Computed values

Compound	Symmetry	System	Functional	Remark	Result	experiment
C3 N1 V4	Pm-3m	-	DFT (LDA)	-	average DOS within approximately ±0.2 eV of the Fermi level 0.583 states/eV per atom	-
Ge1 H2 Sn1 V2	Pmm2	-	DFT (r2SCAN)	-	average DOS within approximately ±0.2 eV of the Fermi level 0.462 states/eV per atom	-
Ga1 Si1	I-4m2	on the lattice of SiSn	DFT-PBEsol	-	average DOS within approximately ±0.2 eV of the Fermi level 0.538 states/eV per atom; ⟨vF⟩ 9.775 10⁵ m/s	-
Cu1 S1	P42/mmc	-	DFT (LDA)	-	average DOS within approximately ±0.2 eV of the Fermi level 0.388 states/eV per atom; ⟨vF⟩ 6.304 10⁵ m/s	-
hexagonal antiperovskite LiBa3N	-	-	WC	-	average DOS within approximately ±0.2 eV of the Fermi level 0.778 states/eV per atom	-
α-Hf	-	-	RPBE	-	average DOS within approximately ±0.2 eV of the Fermi level 0.792 states/eV per atom	-
Mo1 Se2 Ta1 Te2	P3m1	+2.4% biaxial strain in the (0001) plane, other dimensions held	TPSS	-	average DOS within approximately ±0.2 eV of the Fermi level 0.514 states/eV per atom	-
Fe3 Pt1	P4/mmm	on the lattice of MnFe3	WC	-	average DOS within approximately ±0.2 eV of the Fermi level 1.272 states/eV per atom; ⟨vF⟩ 2.474 10⁵ m/s; spin polarization near the Fermi level -12.58 %; highest spin moment of any atom 2.075 μB	unstrained Fe3 Pt1 (Pm-3m): ordered moment 2.7 μB (for Fe)
Ag1 Au3 Sn4	P2/m	on the lattice of Au3CuSn4	DFT-PBE	-	average DOS within approximately ±0.2 eV of the Fermi level 0.344 states/eV per atom	-
Ga2Se2Te	R-3m	on the lattice of Sb2Se2Te	DFT (LDA)	-	average DOS within approximately ±0.2 eV of the Fermi level 0.538 states/eV per atom	-
NbNiSi	F-43m	-	DFT (r2SCAN)	-	average DOS within approximately ±0.2 eV of the Fermi level 0.884 states/eV per atom; ⟨vF⟩ 3.266 10⁵ m/s; G_Hill 78.74 GPa; polycrystalline Young's modulus (Hill) 207.4 GPa; elastic modulus C11 285.7 GPa; elastic modulus C12 141.0 GPa	-
Cl1 H1 O1 Zr1	Pmm2	-1.6% biaxial strain in the (001) plane	DFT-PBE	-	average DOS within approximately ±0.2 eV of the Fermi level 0.620 states/eV per atom; ⟨vF⟩ 2.153 10⁵ m/s; E(ε) − E(0) 4.607 meV atom⁻¹; mean in-plane stress (negative in compression) -2.996 GPa	-
Pb1 Pt6 Sb1	P4/mmm	+0.75% uniaxial strain along [110]	DFT-PBEsol	doubtful	average DOS within approximately ±0.2 eV of the Fermi level 0.579 states/eV per atom	-
S1 Se2 Te3 V3	-	atomically thin sheet, on the lattice of Pt3SSe2Te3	rev-vdW-DF2	doubtful	average DOS within approximately ±0.2 eV of the Fermi level 1.038 states/eV per atom	-
Al2 C2 Cr2 Nb1 Ta1	P3m1	-	DFT (LDA)	-	average DOS within approximately ±0.2 eV of the Fermi level 0.522 states/eV per atom	-
Mo	Im-3m	-	DFT-PBE	-	average DOS within approximately ±0.2 eV of the Fermi level 0.628 states/eV per atom; ⟨vF⟩ 7.729 10⁵ m/s; G_Hill 117.0 GPa; polycrystalline Young's modulus (Hill) 305.2 GPa; elastic modulus C11 459.1 GPa; elastic modulus C12 159.7 GPa	shear modulus 116 GPa (bcc), Young's modulus 317 GPa (polycrystal, as-rolled), C11 465 GPa (bcc, single crystal), C12 172.4 GPa (single crystal, 298 K, adiabatic)
C1 Nb1 Si1 Zr1	R3m	-	DFT-PBEsol	-	average DOS within approximately ±0.2 eV of the Fermi level 0.665 states/eV per atom; ⟨vF⟩ 3.654 10⁵ m/s	-
Pd1 Pt2 Si4 Ti1	Pm	on the lattice of Pt2PdNiSi4	revPBE	-	average DOS within approximately ±0.2 eV of the Fermi level 0.539 states/eV per atom	-
Cd1 Te1	P63/mmc	at 1 GPa	WC	-	average DOS within approximately ±0.2 eV of the Fermi level 0.217 states/eV per atom; ⟨vF⟩ 4.969 10⁵ m/s	-
ε-Ti2N	P42/mnm	+1% biaxial strain in the (001) plane, other dimensions held	SCAN	-	average DOS within approximately ±0.2 eV of the Fermi level 0.472 states/eV per atom	-
Hf1 Mn1 Zr1	Imma	-	DFT-PBEsol	-	average DOS within approximately ±0.2 eV of the Fermi level 0.947 states/eV per atom	-
Cd1 I1 Sb1 Sn1	Pmmn	on the lattice of CdSbSnBr	RPBE	-	average DOS within approximately ±0.2 eV of the Fermi level 0.379 states/eV per atom	-
Fe7 Ni1	P-6m2	-	DFT-PBEsol	-	average DOS within approximately ±0.2 eV of the Fermi level 1.244 states/eV per atom; spin polarization near the Fermi level -4.36 %; highest spin moment of any atom 1.006 μB	-
C2 Cr1 Mo1	R-3m	-	DFT-PBEsol	-	average DOS within approximately ±0.2 eV of the Fermi level 0.571 states/eV per atom; ⟨vF⟩ 3.591 10⁵ m/s; spin polarization near the Fermi level 29.33 %; highest spin moment of any atom 1.664 μB	-
VW4N5	P-6m2	-2.25% biaxial strain in the (0001) plane	DFT-PBEsol	-	average DOS within approximately ±0.2 eV of the Fermi level 0.442 states/eV per atom	-
Mo1 Nb2 W2	C2/m	-3% biaxial strain in the (001) plane, other dimensions held	rSCAN	-	average DOS within approximately ±0.2 eV of the Fermi level 0.473 states/eV per atom	-
Ge2Al2Se5	P-3m1	-	DFT (LDA)	doubtful	average DOS within approximately ±0.2 eV of the Fermi level 0.046 states/eV per atom	-
Cl1 H2 Li2 P1	Pm	-	DFT-PBE	doubtful	average DOS within approximately ±0.2 eV of the Fermi level 0.059 states/eV per atom	-
ZrTa3Si4	Pmm2	at 4 GPa	DFT (LDA)	-	average DOS within approximately ±0.2 eV of the Fermi level 0.460 states/eV per atom	-
Ba2 F3 N3 Rh2	Fmm2	-	DFT (LDA)	-	average DOS within approximately ±0.2 eV of the Fermi level 0.422 states/eV per atom	-
Fe5 Ni1	Cmmm	+0.75% biaxial strain in the (001) plane	DFT-PBE	-	average DOS within approximately ±0.2 eV of the Fermi level 0.829 states/eV per atom; spin polarization near the Fermi level -55.42 %; highest spin moment of any atom 2.665 μB; E(ε) − E(0) 1.149 meV atom⁻¹; mean in-plane stress (negative in compression) 2.356 GPa	-
Cl1 Nb1 Sb1	P3m1	-	DFT (LDA)	-	average DOS within approximately ±0.2 eV of the Fermi level 0.538 states/eV per atom; ⟨vF⟩ 4.195 10⁵ m/s	-